Calculated properties

When GdRbSe2 in R-3m, #166 is calculated with MS-PBEl, the maximum site-projected spin moment is 6.835 Bohr magnetons.
When KMoPO5Cl in P4/nmm is calculated with r²SCAN (remark: doubtful: the result may have an error that comes from the set-up or the analysis), the maximum site-projected spin moment is 0.497 Bohr magnetons. Measurements on KMoPO5Cl (C2/m) find an ordered moment of 0.54 μB (for Mo, 1.5 K, neutron powder diffraction).